Computed values

[r²SCAN] V4GeBC2 (P-6m2): V/N = 10.6 Å³/atom
[r²SCAN] AuLi3O3 (P4_2/mnm, No. 136): density = 5.98 g cm⁻³, energy relative to competing phases = -22 meV per atom, cohesion energy = 3.89 eV atom⁻¹; vs experimental value: density 5.93 g/cm³ (powder, from unit cell)
[r²SCAN] Sc2AuNaO4 (P-3m1, No. 164): V/N = 12.7 Å³/atom
[r²SCAN] WCo2Ir4Ga (P4/mmm): maximum on-site magnetic moment = 1.70 Bohr magnetons, μ0M = 0.00 T, magnitude of the spin polarization at the Fermi level = 0.0 %
[r2SCAN+U+rVV10] RbCrF4 (P4/mbm): V/N = 14.6 Å³/atom
[r²SCAN] Y2SeS2 (Pnma): density = 4.74 g cm⁻³, energy relative to competing phases = 15 meV per atom, cohesion energy = 5.66 eV atom⁻¹
[r²SCAN] BeP2O6 (I-42d, No. 122): computed minimum vertical gap between the valence and conduction bands = 7.06 eV
[HSE] LiGaSeS (Pna21): net magnetic moment μ = 0.00 μB/atom
[r²SCAN] VAl2FeO6 (R3, No. 146): ΔEf = -2.69 eV atom⁻¹
[r²SCAN] NbAcBa2O6 (Imm2, No. 44): net magnetic moment μ = 0.00 μB/atom
[r²SCAN] Hg13Mn2Li2O3 (C2/m, No. 12): maximum on-site magnetic moment = 3.96 Bohr magnetons, μ0M = 0.00 T, magnitude of the spin polarization at the Fermi level = 0.0 %, energy advantage of parallel spin alignment over the best alternative arrangement = -44 meV per magnetic atom
[PET-MAD] Al3Pt2La (C2/m, No. 12), temperature: 1600: mean linear thermal expansion coefficient from 300 to 1600 K by molecular dynamics with a universal interatomic potential = 12.9 ppm/°C, difference between the highest and lowest axial thermal expansion coefficients over 300–1600 K from molecular dynamics with a universal machine-learning potential = 3.1 ppm/°C
[r²SCAN] TaCoN2 (P6_3/mmc, No. 194): density = 11.14 g cm⁻³, energy relative to competing phases = 260 meV per atom, cohesion energy = 6.16 eV atom⁻¹, total DOS at the Fermi energy = 0.21 per eV per atom
[r²SCAN] Mn5O8 (C2/m, No. 12): computed minimum vertical gap between the valence and conduction bands = 0.95 eV
[r2SCAN+rVV10] Au4Ba3Se4F2 (Fmmm, No. 69): net magnetic moment μ = 0.00 μB/atom
[GGA-PBE] ZrO2 (Imma, No. 74): ΔEf = -3.28 eV atom⁻¹; vs experimental value: ZrO2 (phase not stated): formation enthalpy -1080 kJ/mol (298 K)
[r2SCAN+rVV10] CrMnN2 (I-42d, No. 122): V/N = 10.9 Å³/atom
[r2SCAN+D4] CuYS2 (Pnma, No. 62): V/N = 20.5 Å³/atom; vs experimental value: volume 21.06 Å³/atom (diffraction)
[GGA-PBE] CuGe4P3 (R3m): density = 4.44 g cm⁻³, energy relative to competing phases = 28 meV per atom, cohesion energy = 3.65 eV atom⁻¹, total DOS at the Fermi energy = 0.064 per eV per atom
[r2SCAN+U] VTiO4 (P2_1, No. 4) (remark: the magnetic order is undecided): maximum on-site magnetic moment = 0.82 Bohr magnetons, μ0M = 0.21 T, energy advantage of parallel spin alignment over the best alternative arrangement = 1 meV per magnetic atom
[r²SCAN] Fe3GeN (P-4m2, No. 115) (remark: the magnetic order is undecided): net magnetic moment μ = 0.00 μB/atom
[GGA-PBE] CsFeO(SeO3) (P21): net magnetic moment μ = 0.00 μB/atom
[HSE] VTlRb2O4 (Imm2, No. 44): computed electronic band gap = 4.52 eV
[r²SCAN] PrMnCo4 (F-43m) (remark: 4f moments left out): maximum on-site magnetic moment = 4.03 Bohr magnetons, μ0M = 1.34 T, magnitude of the spin polarization at the Fermi level = 76 %, energy advantage of parallel spin alignment over the best alternative arrangement = 78 meV per magnetic atom
[r²SCAN] RuCrSr2O6 (P-3m1, No. 164): ΔEf = -2.41 eV atom⁻¹
[diffusion Monte Carlo on cohesion (with LDA's fixed nodes, against r2SCAN)] B2O3 (Fdd2, No. 43): diffusion Monte Carlo correction to the cohesive energy = -0.02 eV atom⁻¹
[r²SCAN] Pd2Eu (Fd-3m, No. 227): elastic shear modulus = 39 GPa, elastic modulus (E) = 104 GPa
[GGA-PBE] FeCo2B (Pmc21): net magnetic moment μ = 1.11 μB/atom
[r2SCAN+rVV10] Ti2MnS6 (P-3m1, No. 164) (remark: the magnetic order is undecided): maximum on-site magnetic moment = 3.04 Bohr magnetons, μ0M = 0.21 T, energy advantage of parallel spin alignment over the best alternative arrangement = 0.0 meV per magnetic atom
[r2SCAN+U] KCoO2 (P41212): net magnetic moment μ = 0.00 μB/atom
[r²SCAN] TaBeEuO5 (C2/c, No. 15): ΔEf = -3.10 eV atom⁻¹
[r²SCAN] Na2CuF4 (I4/mmm): V/N = 12.4 Å³/atom; vs experimental value: Na2CuF4 (P21/c): volume 12.26 Å³/atom (diffraction)